First-principles data

NaLiTa2O6 (space group R3) was studied in DFT-PBE (remark: without LO-TO splitting), where its ω_max(Γ) equals 905 cm^-1.

Sr2TiZrO6 (space group I4/m) was studied in DFT-PBEsol (remark: without LO-TO splitting), where its ω_max(Γ) equals 807 cm^-1.

B2 cobalt aluminide was studied in DFT-PBEsol (remark: without LO-TO splitting), where its ω_max(Γ) equals 341 cm^-1.

Within DFT-r2SCAN, vacancy-ordered double perovskite cesium hexachlorotellurate (+1% equibiaxial strain in (001)) (remark: without LO-TO splitting) is found to have an ω_max(Γ) of 279 cm^-1. As measured, unstrained Cs2TeCl6 (Fm-3m) has a highest zone-centre phonon of 289 cm⁻¹ (single crystal, Raman).